Calculated properties

SrAu2 in No. 191, (11-20)-oriented surface, 12.0 Å thick film
functional: r2SCAN+rVV10
calculated VBM–CBM gap: 0.00 eV

AuBi2, (111) film, about 8 Å thick, with Sb for the outermost Bi
functional: DFT (PBE)
mean NN distance: 3.011 Å
separation of the outermost nuclei along the surface normal: 5.736 Å
separation between a replacement atom and the closest atom in the rest of the thin film: 2.990 Å

zinc-blende AlP in No. 216, (110)-oriented surface, 9.7 Å thick film
functional: DFT (PBE)
surface energy γ: 0.90 J m-2

CeO2 in No. 141, (100)-oriented surface, 8.5 Å thick film
functional: MACE-MPA-0 (machine-learned potential)
surface energy γ: 0.60 J m-2
measured: CeO2 (Fm-3m): mean surface energy = 1.16 J/m² (surface enthalpy, anhydrous surface, averaged over facets, calorimetry on nanoparticles)

SrAuAs in No. 194
functional: DFT (PBE)
a-axis length: 4.523 Å
cell parameter along the c axis: 8.598 Å
ρ: 7.839 g/cm³
mean NN distance: 2.868 Å
average distance between Au and its 3 nearest neighbours: 2.611 Å

CuSnO2 in P4mm, sheet, 1 layer
functional: DFT (LDA)
remark: doubtful: it includes the strain energy of another functional's geometry
E_form: -0.93 eV/atom

MnNi2Si in Fm-3m, (110) surface, 4.0 Å film
functional: PET-OMat-S (machine-learned potential)
surface energy γ: 1.45 J m-2

zinc-blende CdO, neutral Cd self-interstitial (Cd_i), supercell of 32 atoms
functional: DFT (PBE)
maximum host-atom displacement: 0.246 Å

Ga2AsSb in P3m1, (11-20) surface, 6.3 Å film
functional: DFT (PBE)
mean NN distance: 2.522 Å
extent of the slab's atomic coordinates along the surface normal: 4.895 Å
shortest interatomic contact: 2.447 Å

Na2BaSi4 in No. 46
functional: BLYP
remark: doubtful: it includes the strain energy of another functional's geometry
E_form: -0.19 eV/atom

Hg2Zn2S3Se in No. 156, neutral Se-on-Hg antisite defect (Se_Hg) (next to 3 S and 1 Se), relative to the pure elements, supercell of 32 atoms
functional: DFT (PBE)
remark: doubtful: it includes the strain energy of another functional's geometry
E_f: 2.10 eV

La3YSc4O12 in No. 6
functional: DFT (PBEsol)
LaScO3–YScO3 mixing energy (Pnma endmembers as reference): 7.536 meV atom⁻¹

alpha-TiCl3
functional: DFT (LDA)
volume per atom: 20.5 A^3/atom
measured: volume = 24.04 Å³/atom (diffraction)

Sc2Sb2Se3STe2, free-standing 2D crystal
functional: PET-MAD-S 1.6 (machine-learned potential)
E_form: -0.97 eV/atom

InGa5N6 in No. 8, neutral Ga vacancy (V_Ga) (site 5 of 5), relative to the pure elements, supercell of 36 atoms
functional: DFT (PBEsol)
E_f: 7.51 eV

InGaS2 in No. 187, neutral Ga-on-In antisite defect (Ga_In), supercell of 32 atoms
functional: HSE06@PBE
calculated E_gap (HOMO-LUMO): 1.827 eV